Simulation summary

We ran PBEsol on BaPbO3 in Imma (+0.5% uniaxial strain along [100]) and found that its volume is 15.7 Å^3/atom. When unstrained BaPbO3 (Imma) is measured, the volume is 15.44 Å³/atom (diffraction).

When Ge2 Si1 Sn1 in R3m (+1% equibiaxial strain in (10-10)) is calculated with PET-OMAD-S (machine-learned potential), the volume is 25.0 Å^3/atom.

When α-Mg is calculated with PBE, the volume is 22.8 Å^3/atom. Measurements on Mg (P63/mmc) find a volume of 23.79 Å³/atom (diffraction).

We ran LDA on TaMo7 in C2/m and found that its volume is 15.2 Å^3/atom.

When rutile SnO₂ (initial structure: Imma) is calculated with PBE, the volume is 12.6 Å^3/atom. In experiments on it, the volume is 11.91 Å³/atom (diffraction).

When As1 Fe4 Sb1 in P4mm (-1.2% equibiaxial strain in (110)) is calculated with PET-OMat-S (machine-learned potential), the volume is 14.5 Å^3/atom.

We ran RPBE on Al1 Ga1 N2 in R3m and found that its volume is 11.4 Å^3/atom.

When B2 RhAl (pressurized to 5 GPa) is calculated with PBEsol, the volume is 12.8 Å^3/atom.

When Li5TaO5 in C2/m (+1.6% uniaxial strain along [100]) is calculated with optB88-vdW, the volume is 10.1 Å^3/atom.

When Mn3 Na1 O12 V4 in P-1 is calculated with PBE+U, the volume is 10.5 Å^3/atom.

We ran MACE-MPA-0 (machine-learned potential) on N3 Nb2 Zr1 in I4/mmm and found that its volume is 11.5 Å^3/atom.

When Au1 Mn2 O4 Ti1 in Pmmm is calculated with LDA, the volume is 11.1 Å^3/atom.

We ran LDA on S5 Se3 Sn4 in P3m1 and found that its volume is 22.8 Å^3/atom.

We ran PBE on Ba3 P4 Pb3 S16 in C2/m and found that its volume is 25.9 Å^3/atom.

We ran PBE+D3(BJ) on Mo1 S3 Se1 V1 in P3m1 (-1.2% equibiaxial strain in (0001)) and found that its volume is 17.1 Å^3/atom.

When Ga1 Te2 Tl1 in I4/mcm is calculated with PBEsol, the volume is 29.5 Å^3/atom. In the lab, it shows a volume of 30.48 Å³/atom (diffraction).